Ti<sub>3</sub>CoCGe<sub>2</sub> (Fd-3m) was studied in PBE, where its volume per atom equals 13.1 Å³ per atom.

Within PBE, HfZr<sub>2</sub>TiO<sub>8</sub> (I-42m) ([001] axis strained uniaxially by +0.8%) is found to have a volume per atom of 11.3 Å³ per atom.

cubic perovskite CsCdCl<sub>3</sub> was studied in PBEsol+D3, where its volume per atom equals 28.0 Å³ per atom. When it is measured, the volume is 28.12 Å³/atom (diffraction).

Within PET-OMat-S (machine-learned potential), MoTa<sub>2</sub>VO<sub>8</sub> (Cm) (+0.5% isotropic strain within the (001) plane) is found to have a volume per atom of 14.0 Å³ per atom.

Within optB88-vdW, B2 IrAl (at a pressure of 2 GPa) is found to have a volume per atom of 13.8 Å³ per atom.

Mn (Fm-3m) was studied in AM05, where its volume per atom equals 10.3 Å³ per atom. As measured, Mn (I-43m) has a volume of 12.21 Å³/atom (298 K, diffraction).

Within PET-OMat-S (machine-learned potential), NiZnSn<sub>2</sub> (P-3m1) is found to have a volume per atom of 19.7 Å³ per atom.

Within PBEsol, Cd<sub>2</sub>InSbO<sub>2</sub> (I4/mmm) (at a pressure of 5 GPa) is found to have a volume per atom of 17.5 Å³ per atom.

Within MACE-MPA-0 (machine-learned potential), Sn3HfO8 (R-3) is found to have a volume per atom of 11.5 Å³ per atom.

Mg<sub>6</sub>CdZnO<sub>8</sub> (Cmmm) was studied in LDA, where its volume per atom equals 9.6 Å³ per atom.

β-Si<sub>3</sub>N<sub>4</sub> (initialized in the P63 phase) was studied in non-SCC DFTB (tight binding), where its volume per atom equals 10.5 Å³ per atom. Experiment gives it a volume of 10.39 Å³/atom (200 K, diffraction).

W2CoNi (Pmmm) (+0.75% biaxial strain in the (001) plane) was studied in SevenNet-0 (machine-learned potential), where its volume per atom equals 13.4 Å³ per atom.